First-principles data

Q: What does DFT-r2SCAN give for BaSrAg2S2Se [No. 8] (remark: without LO-TO splitting)?
A: The maximum zone-center phonon frequency (no LO-TO splitting) is 250 cm^-1.

As measured, TeO2 (P41212) has a highest zone-centre phonon of 786 cm⁻¹ (at 85 K, by Raman scattering, on a single crystal).
Task: estimate the DFT-PBEsol result for TeO2 [Fdd2] (+1.5% shear strain between [100] and [010]) (remark: doubtful: it relaxed to a cell whose proportions differ from the given one's by over 8%; without LO-TO splitting).
Answer: maximum zone-center phonon frequency (no LO-TO splitting) 703 cm^-1

Q: What does BEEF-vdW give for Sb4TeSe5 [No. 8] (remark: without LO-TO splitting)?
A: The maximum zone-center phonon frequency (no LO-TO splitting) is 193 cm^-1.

Task: estimate the SevenNet-0 (machine-learned potential) result for TaNiCuSi2 [No. 119] (remark: without LO-TO splitting).
Answer: maximum zone-center phonon frequency (no LO-TO splitting) 538 cm^-1

Task: estimate the MACE-MPA-0 (machine-learned potential) result for CaNi2Cd [No. 166] (remark: without LO-TO splitting).
Answer: maximum zone-center phonon frequency (no LO-TO splitting) 215 cm^-1

Q: What does PET-MAD-S 1.6 (machine-learned potential) give for AgCuCdSnSeS3 [No. 1] (+3% biaxial strain in the (010) plane, other dimensions held) (remark: without LO-TO splitting)?
A: The maximum zone-center phonon frequency (no LO-TO splitting) is 281 cm^-1.

Task: estimate the DFT-PBEsol result for GdGa3O6 [No. 146] (+2.4% uniaxial strain along [0001], other dimensions held) (remark: without LO-TO splitting).
Answer: maximum zone-center phonon frequency (no LO-TO splitting) 643 cm^-1

Task: estimate the DFT-PBEsol result for V3InC2 [No. 194] (remark: without LO-TO splitting).
Answer: maximum zone-center phonon frequency (no LO-TO splitting) 686 cm^-1

Task: estimate the DFT-PBEsol result for InGa3Al4P8 [No. 160] (remark: without LO-TO splitting).
Answer: maximum zone-center phonon frequency (no LO-TO splitting) 469 cm^-1

Q: What does PET-OMat-S (machine-learned potential) give for HfNb2MoO6 [R3] (remark: doubtful: it relaxed to a cell whose proportions differ from the given one's by over 8%; without LO-TO splitting)?
A: The maximum zone-center phonon frequency (no LO-TO splitting) is 531 cm^-1.

Task: estimate the DFT-PBEsol result for MoN [No. 194] (remark: without LO-TO splitting).
Answer: maximum zone-center phonon frequency (no LO-TO splitting) 615 cm^-1

Task: estimate the DFT-r2SCAN result for Zn2STe [No. 115] (remark: without LO-TO splitting).
Answer: maximum zone-center phonon frequency (no LO-TO splitting) 263 cm^-1